Calculated properties

We ran HSE06 on orthorhombic CdCa2As2 in #36 and found that its calculated band gap is 1.55 eV. In experiments on it, the band gap is 1.0 eV (UV/vis absorption).
When orthorhombic Bi3LiO4I2 in #38 is calculated with r2SCAN, the density is 7.51 g/cm³, the energy above competing phases is -36 meV/atom and the cohesive energy is 3.55 eV/atom.
We ran r2SCAN on trigonal TlRb2IBr2 in #164 and found that its change of the mean refractive index with pressure is 43.92 10⁻³ per GPa, its largest stress-optic coefficient is 141.73 per TPa and its largest acousto-optic figure of merit for longitudinal sound is 270.9 10⁻¹⁵ s³/kg.
We ran HSE06 on rhombohedral TlSbCl6 in #148 and found that its calculated band gap is 3.15 eV.
When tetragonal Ga2ZnZr in #123 is calculated with r2SCAN, the resistivity at 300 K of a square wire 8 nm wide in r2SCAN is 25.7 μΩ cm.
When tetragonal In2PdMg2 in #99 is calculated with r2SCAN, the volume is 20.5 Å³ per atom.
We ran r2SCAN on epsilon-HfH2 in I4/mmm and found that its spin polarisation of the current, negative for the minority spin is 0.0 %, its lowest plasma frequency of any direction is 4.10 eV, its highest plasma frequency of any direction is 4.11 eV, its resistivity times mean free path is 18.5 10⁻¹⁶ Ω m², its resistivity times mean free path, along the best axis is 18.0 10⁻¹⁶ Ω m² and its resistivity times mean free path, along the worst axis is 18.7 10⁻¹⁶ Ω m².
We ran r²SCAN+rVV10 on rhombohedral LiClF2 in #166 and found that its calculated band gap is 1.86 eV.
We ran r²SCAN+U on tetragonal NiK2F5 in #123 and found that its formation energy is -2.57 eV per atom.
When BaMgTa2O6 in Fm-3m is calculated with PBEsol, the density is 7.91 g/cm³ and the states at Fermi level is 0.27 per eV per atom.
When cubic OsZnK2O6 in #225 is calculated with HSE06, the calculated least direct gap is 2.17 eV and the calculated band gap with spin-orbit coupling is 2.10 eV.
When Sr2Sb2O2Se3 in C2/m is calculated with r2SCAN, the electron effective mass is 0.33 electron masses.